Simulation summary

Crystal; Space group; System; measured; Method; Remark; Cell volume per atom [Å³ per atom]
hexagonal Li₃N; P6/mmm, No. 191; under biaxial strain of +0.5% in the (0001) plane; unstrained Li3N (P6/mmm): volume 11.36 Å³/atom (diffraction); r²SCAN; -; 11
orthorhombic Cu₂CsBr₃; Cmcm, No. 63; -; volume 29.52 Å³/atom (diffraction); PET-OMAD-S (machine-learned potential); -; 28
trigonal Ga₆PAs₂Sb₃; P3m1, No. 156; -; -; r²SCAN; -; 25
monoclinic ordered CdSe₀.₂₅Te₀.₇₅; Pm, No. 6; -; -; PET-OMat-S (machine-learned potential); -; 35
B11 AgZr; P4/nmm, No. 129; under biaxial strain of -1.5% in the (100) plane; unstrained AgZr (P4/nmm): volume 19.85 Å³/atom (diffraction); r²SCAN; -; 20
hexagonal TlNaO; P6₃mc, No. 186; under biaxial strain of +1% in the (0001) plane; -; r²SCAN; -; 20
InN; -; -; volume 15.39 Å³/atom (diffraction); TPSS; -; 16
tetragonal Ru₂CeSi₂; I4/mmm, No. 139; under biaxial strain of -3% in the (100) plane; unstrained Ru2CeSi2 (I4/mmm): volume 17.15 Å³/atom (diffraction); PBEsol; -; 16
monoclinic NiPt₂ZrSi₄; Pm, No. 6; -; -; PBE; -; 16
monoclinic CuCo₂Ru₃; Pm, No. 6; -3% [010] uniaxial strain; -; PBE; -; 12
rhombohedral NbVLi₂O₆; R3, No. 146; -; -; PBEsol; -; 10
SnGeSi4; Imm2; -; -; PBEsol; -; 23
rhombohedral RbGeI3; R3m; +3% biaxial strain in the (10-10) plane; unstrained RbGeI3 (Pm-3m): volume 43.07 Å³/atom (diffraction); PBEsol; -; 41
orthorhombic ordered ZnS₀.₂Se₀.₄Te₀.₄; Imm2, No. 44; -0.8% [100] uniaxial strain; -; Stillinger-Weber (force field); -; 24
L12 ScAl3; Pm-3m; at 8 GPa; -; r²SCAN; -; 16
hexagonal SiC; P6₃/mmc, No. 194; -; SiC (R3m): volume 10.34 Å³/atom (diffraction); PBE; -; 8
rhombohedral SnGeO₃; R32, No. 155; -; -; PBE; -; 13
trigonal Mg₂SrAs₂; P-3m1, No. 164; -; -; r²SCAN; -; 25
cubic ordered Cs₀.₅Li₀.₅TaO₃; Fm-3m, No. 225; at p = 2.5 GPa; -; SevenNet-0+D3(BJ) (machine-learned potential); -; 13
monoclinic ordered Ta₀.₅Nb₀.₅OS; Cm, No. 8; under biaxial strain of +0.8% in the (100) plane; -; PBE+D3(BJ); -; 16
rock-salt CrN; -; -; volume 8.92 Å³/atom (diffraction); PBE; "not the ground state; doubtful"; 9
orthorhombic Co₂Mn₂ZrCa; Imm2, No. 44; under biaxial strain of -1% in the (001) plane; -; SevenNet-l3i5 (machine-learned potential); -; 15
cubic Ni₄Lu₃YSb₄; P-43m, No. 215; at p = 6 GPa; -; r²SCAN; -; 19
tetragonal NaI; I4₁/amd, No. 141; -; NaI (Fm-3m): volume 33.90 Å³/atom (diffraction); r²SCAN+D4; -; 37
orthorhombic MoHfO₅; Pmn2₁, No. 31; at p = 6 GPa; -; PBE; -; 14
monoclinic ordered Rb₀.₅Na₀.₅HO; Pm, No. 6; under biaxial strain of +1% in the (001) plane; -; r²SCAN; -; 16
LiCl; P63mc; at 2 GPa; LiCl (Fm-3m) at ambient pressure: volume 17.00 Å³/atom (diffraction); LDA; -; 18
orthorhombic NiCoSi₂; Pmc2₁, No. 26; -; -; PBE; -; 12
trigonal GeBi₃SbS₇; P3m1, No. 156; -; -; rVV10; -; 26
γ′-AlNi₃; Pm-3m, No. 221; at p = 12 GPa; -; EAM (force field); -; 10
cubic Laves phase Ir₂Sr; -; -; -; PBE; -; 19
Fe6Co6PtNi; P4mm; -; -; EAM (force field); -; 11